First-principles data

alpha-PdBi2 [C2/m] was studied in r2SCAN+rVV10, where its crystallographic density Dx equals 11.56 g/cm^3, its formation energy with respect to competing phases equals 8 meV atom⁻¹, its cohesive energy equals 3.39 eV/atom and its N(EF) equals 0.36 per eV per atom. In experiments on it, the density is 11.65 g/cm³ (α, X-ray density).

Within derived from HSE06, and from the study of doping limits (r2SCAN, against HSE06's band edges), sodium indate (NaInO2) [R-3m] is found to have an energy span from the hole-doping limit to the electron-doping limit of 3.49 eV.

Within an optimally tuned hybrid with spin-orbit coupling, Cu2ZnSiSe2S2 [P1] is found to have a calculated band gap of 2.6 eV.

Within r²SCAN, the neutral O vacancy in NaYZnWO6 [P21] is found to have a change in total supercell magnetisation on introducing a vacancy of 0.00 μ_B.

Within G₀W₀@r2SCAN, double perovskite La2MnTiO6 (start: r²SCAN) is found to have a r2SCAN+G0W0 band gap of 2.98 eV, a minimum spin-conserving direct band gap (r2SCAN+G0W0) of 2.98 eV, an energy separation between spin-up and spin-down conduction band edges from one-shot GW on r2SCAN of 0.00 eV and a valence band edge spin splitting (G0W0 on r2SCAN) of 0.00 eV.

The neutral Mn vacancy in MnRuGe [P-62m] (Mn-rich limit) was studied in r²SCAN, where its energy of formation equals 1.7 eV.

Within r2SCAN+D4, rhombohedral antimony(III) selenide [R-3m] is found to have a cell volume per atom of 27 Å^3/atom. In the lab, Sb2Se3 (Pnma) shows a volume of 27.09 Å³/atom (diffraction).

A (10-10) slab of MgTiN2 [P63/mmc] was studied in r²SCAN, where its work function φ equals 3.2 eV.

Rb8Li8Mg7MoO16 [P1] was studied in HSE, where its calculated band gap equals 1.4 eV.

strontium monofluorophosphate (SrPO3F) [P21/c] was studied in HSE, where its calculated band gap equals 7.3 eV.

Within GGA-PBEsol, the (0001) surface of DyPt2In [P63/mmc] is found to have a surface energy γ of 1.4 J/m².

Within r²SCAN, Pd2In [Pnma] is found to have a shear modulus G of 37 GPa and an E-modulus of 103 GPa.

Within r2SCAN+rVV10, Sr2TaN3 [C2/c] is found to have a magnetization M of 0.0 Bohr magnetons per atom.

Y2CuGe [Amm2] was studied in derived from r2SCAN, and from the RPA on the lowest face (on RPBE's orbitals, with r2SCAN's relaxation), where its shear modulus × atomic spacing / surface energy (RPA) equals 13.5.

Within G₀W₀@r2SCAN, MgHfN2 [I41/amd] (start: r²SCAN) is found to have a lowest direct QP gap from one-shot GW starting from r2SCAN of 1.93 eV and an energy of the minimum direct gap above Eg in r²SCAN-based G₀W₀ of 0.00 eV.

Ge4Se9 [Pca21] was studied in r2SCAN+D4, where its Se vacancy formation energy E_vac at the surface equals -0.04 eV.

Li2CuGe2 [R-3m] was studied in r²SCAN, where its magnetization M equals 0.0 Bohr magnetons per atom.

Within r²SCAN, Tb2(CN2)3 [R-3c] is found to have a crystallographic density Dx of 4.01 g/cm^3 and a formation energy with respect to competing phases of 19 meV atom⁻¹.

A (010) slab of Na2In2SiS6 [Cc] was studied in r²SCAN, where its surface energy γ equals 0.4 J/m².

A F interstitial in Ni8GeSi7 [P-1] was studied in r²SCAN, where its volume occupied by a single inserted F atom equals 15.5 Å3 and its change in total magnetic moment of the cell on adding one F atom equals 0.00 μ_B.

Within RPBE, SrRh4Ge6 [I-42m] is found to have an E_ads of OH (RPBE) of -0.41 eV.

Within r2SCAN, against HSE06's band edges, a Fe interstitial in InAlN2 [Pna21] is found to have an ionisation energy of the defect's deepest level with respect to the closer band edge of 0.80 eV.

SnGe3O8 [P3221] was studied in HSE06, on r2SCAN's cells, where its strain-induced shift in HSE06 Eg at 1% in-plane tension equals 2.0 meV.

Within HSE, zinc-blende CdS [F-43m] is found to have a calculated smallest direct gap of 2.14 eV. Experimentally, it has a band gap of 2.42 eV (sphalerite, 298 K).

A (110) slab of tetragonal spinel copper manganite was studied in r²SCAN, where its ionization energy equals 5.0 eV.

Within r2SCAN+rVV10, Sc3PbC [Pm-3m] is found to have a bulk elastic modulus of 106 GPa.

SrMg8Hg3Zn4S16 [I-4m2] was studied in r2SCANh, where its ΔEf equals -1.3 eV/atom.

Within DD-r2SCANH with spin-orbit coupling, CdInBr3 [Pnma] is found to have an offset of the lowest direct gap above the band gap computed with DD-r²SCANH of 0.27 eV.

Within r2SCAN+U, AlTi2O5 [Cmcm] is found to have a crystallographic density Dx of 3.86 g/cm^3 and a formation energy with respect to competing phases of 37 meV atom⁻¹.

Within r²SCAN, antiperovskite Mn3ZnN [Pm-3m] is found to have a shear modulus G of 77 GPa and an E-modulus of 194 GPa.

NaCaAlSi2O7 [P21] was studied in r²SCAN, where its crystallographic density Dx equals 2.92 g/cm^3, its formation energy with respect to competing phases equals 1 meV atom⁻¹ and its cohesive energy equals 6.10 eV/atom. Experimentally, NaCaAlSi2O7 (melilite, P-421m) has a density of 2.912 g/cm³ (calculated from unit cell).

Within r2SCAN+rVV10, MgIn2S4 [C2/m] is found to have a particle elongation (Gibbs–Wulff construction) of 1.14, a Wulff shape flatness of 1.22, a Wulff area fraction of the main facet family of 48 %, a weighted surface energy of the Wulff shape of 0.464 J/m², a formation energy of a 5 nm nanoparticle of -0.924 eV/atom and a sphericity of the equilibrium crystal shape of 0.85.